Calculated properties

r2SCAN meta-GGA run on Ag2Cu3Pd4 (Immm, orthorhombic) finished: density of states N(E) averaged over approximately E_F ± 0.2 eV = 0.426 states/eV per atom
OFR2 run on Au3PO4 (I-42m, tetragonal) finished: density of states N(E) averaged over approximately E_F ± 0.2 eV = 0.305 states/eV per atom
HSE06 hybrid DFT run on HfWSe4 (P2/m) finished: density of states N(E) averaged over approximately E_F ± 0.2 eV = 0.422 states/eV per atom
BEEF-vdW run on Pb6AgBa (P4/mmm, tetragonal) finished: density of states N(E) averaged over approximately E_F ± 0.2 eV = 0.438 states/eV per atom
GGA-PBEsol run on Ca2YPt2PdGa3 (Amm2), at 3 GPa finished: density of states N(E) averaged over approximately E_F ± 0.2 eV = 0.532 states/eV per atom
OFR2 run on TlMg7 (P-6m2, hexagonal) finished: density of states N(E) averaged over approximately E_F ± 0.2 eV = 0.408 states/eV per atom
LDA+U run on Cu2VSeS3 (Cm) finished: density of states N(E) averaged over approximately E_F ± 0.2 eV = 0.643 states/eV per atom
r2SCAN+D3(BJ) run on Al3Pd2Y (P6/mmm, hexagonal) finished: density of states N(E) averaged over approximately E_F ± 0.2 eV = 0.392 states/eV per atom
HSE06 hybrid DFT run on 1T''-NbTe2, under uniaxial strain of +2.25% in the [010] direction finished: density of states N(E) averaged over approximately E_F ± 0.2 eV = 0.287 states/eV per atom
r2SCAN+D3(BJ) run on TaMoS2Se2 (P-6m2, hexagonal), (0001) in-plane biaxial strain of -0.8% finished: density of states N(E) averaged over approximately E_F ± 0.2 eV = 0.456 states/eV per atom
HSE06 hybrid DFT run on NpRh2Ge2 (I4/mmm), +1.5% biaxial strain in the (110) plane, other dimensions held finished: density of states N(E) averaged over approximately E_F ± 0.2 eV = 0.332 states/eV per atom, degree of spin polarisation around E_F = 6.23 %, largest on-site spin moment = 3.831 μB
GGA-PBEsol run on BiTeSe3 (P21/m, monoclinic), under 0.5 GPa pressure finished: density of states N(E) averaged over approximately E_F ± 0.2 eV = 0.350 states/eV per atom
GGA-PBEsol run on Cu4Ni3Co (I4/mmm, tetragonal), under 15 GPa pressure finished: density of states N(E) averaged over approximately E_F ± 0.2 eV = 1.209 states/eV per atom, degree of spin polarisation around E_F = -60.81 %, largest on-site spin moment = 1.571 μB
HISS run on Cu6Pt (R-3, rhombohedral) finished: density of states N(E) averaged over approximately E_F ± 0.2 eV = 0.222 states/eV per atom
r2SCAN+SOC run on Ga5IrU (P4/mmm, tetragonal), under uniaxial strain of +1% in the [100] direction finished: density of states N(E) averaged over approximately E_F ± 0.2 eV = 0.541 states/eV per atom
HSE06 hybrid DFT run on ordered PbGe0.5Si0.5 (R3m, rhombohedral) finished: density of states N(E) averaged over approximately E_F ± 0.2 eV = 0.160 states/eV per atom
HSE06 hybrid DFT run on CuW2Ta2 (I4/mmm, tetragonal) finished: density of states N(E) averaged over approximately E_F ± 0.2 eV = 0.502 states/eV per atom, G_VRH = 79.02 GPa, VRH Young's modulus = 213.6 GPa, C11 = 334.3 GPa, C12 = 232.9 GPa, C13 = 188.7 GPa
PBEsol+SOC run on Sr2HfRuO6 (C2/m), at 10 GPa finished: density of states N(E) averaged over approximately E_F ± 0.2 eV = 0.269 states/eV per atom, largest on-site spin moment = 1.358 μB, maximum on-site orbital magnetic moment (absolute value) = 0.045 μB
r2SCAN+D3(BJ) run on 1T-NbS2 (P-3m1, trigonal), under uniaxial strain of +1% in the [11-20] direction finished: density of states N(E) averaged over approximately E_F ± 0.2 eV = 0.609 states/eV per atom, ⟨v_F⟩ = 4.488 10⁵ m/s, E_strain = 0.819 meV atom⁻¹, uniaxial stress (tension positive) = 1.468 GPa
SG4 run on Sn4Ni3 (C2/m, monoclinic), under uniaxial strain of -3.6% in the [100] direction (remark: doubtful: the average over energy may be far from the value at the Fermi level itself, and can even change the other way) finished: density of states N(E) averaged over approximately E_F ± 0.2 eV = 0.412 states/eV per atom
r2SCAN meta-GGA run on Nb4TiC4 (I4/m, tetragonal), under uniaxial strain of +2% in the [110] direction finished: density of states N(E) averaged over approximately E_F ± 0.2 eV = 0.462 states/eV per atom, E_strain = 5.689 meV atom⁻¹, uniaxial stress (tension positive) = 7.310 GPa
GGA-PBEsol run on Al3Cu2 (P-3m1, trigonal), under uniaxial strain of +2.4% in the [1-100] direction finished: density of states N(E) averaged over approximately E_F ± 0.2 eV = 0.275 states/eV per atom, E_strain = 2.549 meV atom⁻¹, uniaxial stress (tension positive) = 2.349 GPa
r2SCAN meta-GGA run on Fe3Ge (Fm-3m, cubic), (110) in-plane biaxial strain of +1% finished: density of states N(E) averaged over approximately E_F ± 0.2 eV = 0.689 states/eV per atom, ⟨v_F⟩ = 4.078 10⁵ m/s, degree of spin polarisation around E_F = -42.72 %, largest on-site spin moment = 2.630 μB [experiment: unstrained Fe3Ge (Pm-3m): ordered moment = 2.2 μB (for Fe, magnetization and Mossbauer spectroscopy)]
WC run on CsCl-type NiO (remark: not the ground state) finished: density of states N(E) averaged over approximately E_F ± 0.2 eV = 1.352 states/eV per atom, ⟨v_F⟩ = 1.958 10⁵ m/s, degree of spin polarisation around E_F = -41.75 %, largest on-site spin moment = 1.354 μB [experiment: NiO (rhombohedrally distorted rocksalt, antiferromagnetic, Fm-3m): ordered moment = 1.9 μB (for Ni, 7.7 K, neutron powder diffraction)]
r2SCAN+rVV10 run on PbPt5P (P4/mmm, tetragonal) finished: density of states N(E) averaged over approximately E_F ± 0.2 eV = 0.330 states/eV per atom
GGA-PBEsol run on Sn3Pu (Pm-3m, cubic) (remark: not the ground state) finished: density of states N(E) averaged over approximately E_F ± 0.2 eV = 1.828 states/eV per atom, ⟨v_F⟩ = 1.784 10⁵ m/s, degree of spin polarisation around E_F = 72.80 %, largest on-site spin moment = 5.093 μB
r2SCAN meta-GGA run on Al2Fe6N (P4/mmm, tetragonal) finished: density of states N(E) averaged over approximately E_F ± 0.2 eV = 0.571 states/eV per atom, degree of spin polarisation around E_F = -47.16 %, largest on-site spin moment = 2.657 μB
vdW-DF3-opt1 run on SnAu3 (Pmmn, orthorhombic) finished: density of states N(E) averaged over approximately E_F ± 0.2 eV = 0.248 states/eV per atom
WC run on CsCl-type CuPd finished: density of states N(E) averaged over approximately E_F ± 0.2 eV = 0.983 states/eV per atom, ⟨v_F⟩ = 3.053 10⁵ m/s
r2SCAN meta-GGA run on AlPtZr (P-62m, hexagonal) (remark: doubtful: the average over energy may be far from the value at the Fermi level itself, and can even change the other way) finished: density of states N(E) averaged over approximately E_F ± 0.2 eV = 0.603 states/eV per atom
r2SCAN-L run on YbLiSi (P-6m2, hexagonal) finished: density of states N(E) averaged over approximately E_F ± 0.2 eV = 0.522 states/eV per atom
GGA-PBEsol run on NiZr3O (Cmcm, orthorhombic), -3% biaxial strain parallel to (001), zero out-of-plane strain finished: density of states N(E) averaged over approximately E_F ± 0.2 eV = 0.623 states/eV per atom, E_strain = 37.81 meV atom⁻¹, ⟨σ_∥⟩ (tension positive) = -13.65 GPa